Simulation summary

According to DFT-PBEsol, Y3HfZn2Al6 [R3m] has a volume of 18.7 Å3/atom.
According to TPSS, cubic perovskite SrNbO3 [Pm-3m] (+1% biaxial strain in the (001) plane) has a theoretical bandgap energy of 0.00 eV.
According to DFT (r2SCAN), Cd5OS4 [I-4m2] has a theoretical bandgap energy of 1.15 eV.
According to MACE-MPA-0 (machine-learned potential), ordered BeSn0.5Ge0.5Bi2 [I-4] has an arithmetic mean of the Voigt and Reuss shear moduli of 12.56 GPa, a Young's modulus (Voigt–Reuss–Hill average) of 34.30 GPa, a C11 of 55.17 GPa, a C12 of 35.19 GPa, a C13 of 36.11 GPa and a C33 of 58.70 GPa.
According to DFT-PBEsol, Ti2VIr2CoAl2 [P-4m2] (P-4m2 order with 100% unlike pairs) has a volume of 13.7 Å3/atom.
According to DFT-PBEsol, Pb2FeTaO6 [P4/mmm] (remark: not the ground state) has a D(E) averaged from about 0.2 eV below to about 0.2 eV above E_F of 0.312 states/eV per atom, a spin polarization P close to the Fermi level of -46.86 % and a max. atomic spin moment m_s of 3.255 μ_B. In the lab, Pb2FeTaO6 (alloy, R3m) shows an ordered moment of 3.08 μB (for Fe, 10 K, neutron powder diffraction).
According to r2SCAN+D3(BJ), COTe [R3m] (at 2 GPa) has a direction-averaged hole mass m_h (harmonic mean) of 1.123 m_e.
At the DFT-PBEsol level, Be2CuScTe4 [I-42m] shows an ε(0) of 11.4.
According to rev-vdW-DF2, PbC2O4 [C2/c] (+0.8% biaxial strain in the (010) plane) has an E_strained − E_unstrained of 0.183 meV/atom and an average in-plane stress (tensile positive) of 0.447 GPa.
At the rev-vdW-DF2 level, CuInTe2 [Pm] (remark: without LO-TO splitting) shows a top zone-centre optical mode of 186 cm^-1.
According to DFT-PBEsol, CaRu4Sb12 [Im-3] has an arithmetic mean of the Voigt and Reuss shear moduli of 41.42 GPa, a Young's modulus (Voigt–Reuss–Hill average) of 108.6 GPa, a C11 of 179.6 GPa, a C12 of 53.73 GPa, a C44 of 31.11 GPa and a Voigt-Reuss-Hill Poisson ratio ν_VRH of 0.311.
According to vdW-DF3-opt1, AgAu2PSe4 [I-42m] has a theoretical bandgap energy of 0.00 eV.
At the MACE-MPA-0 (machine-learned potential) level, Ca2Ru3O8 [C2/m] shows a lowest zone-center optical phonon frequency (negative if imaginary) of 104.9 cm^-1.
At the PBEsol+DMFT level, CrSCl [Pmmn] (-0.5% biaxial strain in the (001) plane) shows a maximum long-time d-shell magnetic moment in the paramagnetic phase of 3.113 μ_B and a maximum instantaneous local moment of a d shell of 3.313 μ_B.
At the DFT (r2SCAN) level, Sr2BiI [P4/mmm] shows a theoretical bandgap energy of 0.00 eV.
At the DFT (r2SCAN) level, RuPd2NiSi4 [Pm] (+0.5% uniaxial strain along [010]) shows a maximum distance from Ru to its first-shell neighbors of 2.509 angstrom and an average lateral strain of -0.156 %.